How well do first-principles methods describe monoclinic AgO?

Band gap. Calculations give 0.00 eV with LDA, 0.87 eV with HSE06, 0.16 eV with r2SCAN, 0.97 eV with an optimally tuned hybrid with spin-orbit coupling, 0.00 eV with PBEsol, 0.98 eV with GW (G₀W₀@HSE06), 0.26 eV with mBJ, 0.42 eV with DD-r2SCANH with spin-orbit coupling, 0.17 eV with r2SCAN+U, 0.79 eV with r2SCANh, 0.17 eV with LAK, 0.39 eV with PBEsol with ACBN0's U's and 0.12 eV with PBE. In the lab it is 1.0 eV (lower end of a quoted experimental range), 1.1 eV (upper end of a quoted experimental range) and 0.7 eV (monoclinic).

Density. Calculations give 7.6 g/cm³ with r2SCANh, 7.16 g/cm³ with PBE, 7.35 g/cm³ with HSE06, 7.6 g/cm³ with r2SCAN+U, 7.6 g/cm³ with r2SCAN, 8.089 g/cm³ with LDA and 7.75 g/cm³ with PBEsol. In the lab it is 7.44 g/cm³ (298 K), 7.483 g/cm³ (298 K), 7.5 g/cm³ (298 K) and 7.48 g/cm³.

Formation energy. Calculations give -0.156 eV/atom with r2SCAN, -0.078 eV/atom with r2SCANh, -0.068 eV/atom with PBE, 0.1 eV/atom with HSE06 and -0.23 eV/atom with r2SCAN+U. Experiment gives -12 kJ/mol, or -0.063 eV per atom (formation enthalpy, at 298 K), -24.28 kJ/mol for Ag2O2, or -0.06291 eV/atom (formation enthalpy), -12.1 kJ/mol, or -0.0627 eV/atom (formation enthalpy, 298 K) and -24.7 kJ/mol for Ag2O2, or -0.064 eV/atom (formation enthalpy, 298 K).

Volume. Calculations give 13.53 Å³/atom with r2SCAN+U, 12.71 Å³/atom with LDA, 13.27 Å³/atom with PBEsol, 13.53 Å³/atom with r2SCANh, 14.36 Å³/atom with PBE, 13.99 Å³/atom with HSE06, 13.5 Å³/atom with the RPA on the volume (on r2SCAN's orbitals) and 13.53 Å³/atom with r2SCAN. In the lab it is 13.33 Å³/atom (diffraction).